DFT results

Formula, Symmetry, experiment, Functional, Volume [Å³/atom]
thallium tin iridium sulfide TlSn₂IrS₆, C2/m, -, r2SCAN+rVV10, 25.8
sodium molybdenum chloride Na₃MoCl₆, P3̄1c, "volume 25.05 Å³/atom (293 K, diffraction)", r2SCAN+U, 25.1